First-principles data

Task: estimate the rigid-ion Morse (force field) result for Ba2ZrTiO6 (P4/mmm) (+1.6% uniaxial strain along [110]).
Answer: volume per atom 14.0 Å^3/atom

Task: estimate the PET-OMAD-S (machine-learned potential) result for FeSi-type CoSi (+0.5% (001) biaxial strain).
Answer: volume per atom 10.6 Å^3/atom

Task: estimate the LDA result for A15 Ta3Ge.
Answer: volume per atom 16.3 Å^3/atom

Q: What does PW91 give for PbSiC2 (P3m1) (-0.5% (10-10) biaxial strain)?
A: The volume per atom is 14.5 Å^3/atom.

Q: What does PBEsol give for NbCoCu (Imma) (uniaxial strain ε = +1.2% along [001])?
A: The volume per atom is 12.8 Å^3/atom.

Q: What does PET-OMat-S (machine-learned potential) give for SbNbO4 (Cmmm)?
A: The volume per atom is 13.9 Å^3/atom.
Measurements on SbNbO4 (Pna21) find a volume of 13.47 Å³/atom (diffraction).

Task: estimate the PBE result for WHfCAl (R3m).
Answer: volume per atom 15.0 Å^3/atom

Q: What does PET-OMat-S (machine-learned potential) give for PtTl4 (Im-3m)?
A: The volume per atom is 30.7 Å^3/atom.

Task: estimate the PBE+D3(BJ) result for soda niter (NaNO3) (-0.75% (0001) biaxial strain).
Answer: volume per atom 12.4 Å^3/atom
Experimentally, unstrained NaNO3 (R-3c) has a volume of 12.48 Å³/atom (293 K, diffraction).

Task: estimate the MACE-MPA-0 (machine-learned potential) result for α-Sn (+0.5% (111) biaxial strain).
Answer: volume per atom 36.0 Å^3/atom
Experiment gives unstrained Sn (Fd-3m) a volume of 34.19 Å³/atom (diffraction).

Q: What does PBE give for rock-salt SrTe?
A: The volume per atom is 37.9 Å^3/atom.

Task: estimate the PBEsol result for DyNbS4 (I-4m2) (external pressure of 2 GPa).
Answer: volume per atom 22.4 Å^3/atom

Task: estimate the SevenNet-0+D3(BJ) (machine-learned potential) result for rhombohedral double perovskite Ba2BiTaO6 (+0.8% (0001) biaxial strain).
Answer: volume per atom 16.1 Å^3/atom

Q: What does PET-OMat-S (machine-learned potential) give for Sn2CdSeTe2 (P3m1)?
A: The volume per atom is 30.1 Å^3/atom.

Q: What does PBEsol give for Ni2MnHg (Fm-3m)?
A: The volume per atom is 13.3 Å^3/atom.

Task: estimate the PBEsol result for Cu2NiSnS4 (I-4) (-1.5% (001) biaxial strain).
Answer: volume per atom 18.2 Å^3/atom